First-principles data

Al5InPAs5 in No. 146 was studied in DFT (PBEsol), where its volume equals 23.3 Å^3/atom. Within DFT (PBEsol), ordered PbS0.25Te0.75 in No. 2 is found to have a volume of 31.1 Å^3/atom. RhCu5 in No. 155 was studied in DFT (PBEsol), where its volume equals 11.8 Å^3/atom. RuCuAl3 in I4mm was studied in MACE-MPA-0 (machine-learned potential), where its volume equals 13.6 Å^3/atom. Within Hartree-Fock, NaAg3ZrSeS3 in No. 160 is found to have a volume of 32.8 Å^3/atom. Within DFT (r2SCAN), Ca2AlGaO5 in No. 1 is found to have a volume of 11.7 Å^3/atom. Pd3PtSi4 in No. 6 was studied in DFT (r2SCAN), where its volume equals 14.9 Å^3/atom. Within DFT (r2SCAN), Y3Pd2Ga3Ge in P-62m is found to have a volume of 20.0 Å^3/atom. CuI2Cl in No. 11 was studied in DFT (LDA), where its volume equals 26.7 Å^3/atom. CuAgHgSiS4 in No. 7 was studied in DFT (r2SCAN), where its volume equals 20.7 Å^3/atom. Within r2SCAN+D4, In3Se2 in No. 166 is found to have a volume of 26.5 Å^3/atom. YSc2Ir3 in No. 123 was studied in DFT (r2SCAN), where its volume equals 17.7 Å^3/atom. Within hybrid DFT (HSE06), TaAsSe in No. 71 is found to have a volume of 18.6 Å^3/atom. Within DFT (r2SCAN), Pd2PtB2 in No. 5 is found to have a volume of 12.2 Å^3/atom. Cu2ReCo3Si3 in Amm2 was studied in DFT (r2SCAN), where its volume equals 11.4 Å^3/atom. Ni2Co3Ru5 in No. 38 was studied in DFT (PBEsol), where its volume equals 11.9 Å^3/atom. Within SevenNet-0 (machine-learned potential), CuGeAsS in R3m is found to have a volume of 20.5 Å^3/atom. Within DFT (PBEsol), MgSnF6 in No. 123 is found to have a volume of 16.4 Å^3/atom. SrGe2Sb2 in No. 12 was studied in N12, where its volume equals 27.4 Å^3/atom. Within DFT (r2SCAN), Ti4AgAu5 in No. 65 (remark: doubtful: the cells may be in different spin or electronic states, so their differences needn't come from the stated change) is found to have a volume of 17.0 Å^3/atom. Within r2SCAN+D3(BJ), AlInGa6Te6S2 in Cm is found to have a volume of 28.7 Å^3/atom. VMoSi in No. 189 was studied in DFT (r2SCAN), where its volume equals 14.0 Å^3/atom. ScInO in No. 166 was studied in DFT (PBEsol), where its volume equals 17.3 Å^3/atom. Within DFT (PBEsol), Rh2Sn in No. 62 is found to have a volume of 15.5 Å^3/atom. Experimentally, it has a volume of 15.94 Å³/atom (diffraction).